Computed values

[MACE-MPA-0 (machine-learned potential)] Sn2Pb3Si3 (space group P3m1): average volume per atom = 31.3 Å3/atom
[DFT-PBE] ordered BaZr0.5Ti0.5O3 (space group Pmm2), +1% biaxial strain parallel to (010): conduction-band effective mass = 0.77 mₑ
[DFT-PBEsol] Mg2Sb (space group Fm-3m) (remark: without LO-TO splitting): highest phonon wavenumber at q = 0 (without LO–TO splitting) = 187 cm^-1
[PET-OMat-S+D3(BJ) (machine-learned potential)] CdS (space group P63mc), at 1.5 GPa: average volume per atom = 24.6 Å3/atom; vs expt.: CdS (F-43m) at ambient pressure: volume = 24.81 Å³/atom (diffraction)